First-principles data

HfPt2Se6 in C2/m, on the lattice of TiPt2Se6 by rSCAN => calculated lowest direct bandgap 0.614 eV
Ag₂GeS₃ in Cmc2₁, uniaxial ε_[010] = -3.6%, ε_⊥ = 0 by LC-ωPBE => calculated lowest direct bandgap 6.964 eV [lab value: unstrained Ag2GeS3 (Cmc21): smallest direct gap = 2.13 eV (powder, UV-vis diffuse reflectance)]
alpha-N in Pa-3, at 0.5 GPa by HSE12 (remark: doubtful: the result may owe much to the strain of another method's geometry) => calculated lowest direct bandgap 10.12 eV [lab value: N2 (Pa-3): optical gap = 8.5 eV (film, 6 K, VUV absorption)]
C₆H₁₀Cl₄N₄Ni in P1̄ by RS-DDH => calculated lowest direct bandgap 5.441 eV